Computed values

## PbHgSn2Se4 (Cccm)
PET-OMAD-S (machine-learned potential) results
formation energy from the elements: -0.38 eV/atom

## Zr3Au2Zn4 (C2/m, no. 12)
r2SCAN results
shortest interatomic contact: 2.538 Å

## MgSiO3 post-perovskite (Cmcm), Cr substituting for Mg, 1 in 12
PBEsol results
net spin magnetisation per cell: 4 μB
highest spin magnetic moment among all atomic sites: 3.204 μB

## ordered Mg0.25Zn0.75S0.5Te0.5 (Pm, no. 6)
WC results
mean atomic volume: 24.1 Å^3/atom

## Li3SbNi2O6 (C2/m, no. 12), (010) surface, 13.4 Å film
PBEsol results
surface energy σ: 1.23 J m-2

## In3PAs2 (P-3m1, no. 164), (10-10) surface, 10.2 Å film
HISS results
calculated band gap E_g: 0.00 eV
experiment: bulk In3PAs2 (alloy, F-43m): band gap = 0.7 eV (0 K, transmission edge and photoluminescence)

## NiCu5Al4 (P3m1, no. 156), In at the Al position (InAl) (site 2 of 4), 8.33% In
HSE06 results
average DOS within approximately ±0.4 eV of the Fermi level: 0.263 states/eV per atom
degree of spin polarisation around E_F: -4.65 %
highest spin magnetic moment among all atomic sites: 1.220 μB

## Sr3NiAl3Ge2 (P31m, no. 157), neutral Ge vacancy (VGe), 27-atom cell, from the pure elements
AM05 results
remark: doubtful: it includes the strain energy of another functional's geometry
E_form: 0.88 eV

## Au2Al (Fm-3m, no. 225), (110) surface, 17.0 Å film
r²SCAN+SOC results
remark: doubtful: it includes the strain energy of another functional's geometry
surface energy σ: 0.96 J m-2

## Mo3B2 (P4/mbm, no. 127), Ge at the Mo position (GeMo) (6-fold site), 16.7% Ge
PBEsol results
average DOS within approximately ±0.4 eV of the Fermi level: 0.482 states/eV per atom

## Rb2OsF2Cl4 (C2/m, no. 12), neutral Os-on-Rb antisite defect (OsRb), 36-atom cell
r2SCAN results
net spin magnetisation per cell: 7 μB
highest spin magnetic moment among all atomic sites: 1.111 μB

## Bi10Se3 (R-3m, no. 166), Te at the Se position (TeSe) (3-fold site), 1 in 12
LDA results
calculated HOMO-LUMO energy gap ΔE_HL: 0.000 eV

## Ti4MnCu (P4/mmm, no. 123)
r2SCAN results
remark: doubtful: a missing or small moment may come from starting with too little spin, or none
average DOS within approximately ±0.4 eV of the Fermi level: 1.260 states/eV per atom

## MoPd2 (Immm, no. 71)
PBEsol+DMFT results
largest long-lived d-shell local moment in the paramagnetic state: 0.173 μB
instantaneous d-shell moment (maximum over sites): 1.845 μB
quasiparticle mass enhancement: 1.153

## Ca2LaSbO6 (P2_1/c, no. 14), (001) surface, 8.2 Å film
PBEsol+D3 results
remark: doubtful: the cells may differ in a second way, such as a distortion that only some of them made, so their differences needn't come from the stated change
electron affinity: 1.15 eV

## L12 Ni3Ge
PBEsol results
average DOS within approximately ±0.4 eV of the Fermi level: 0.685 states/eV per atom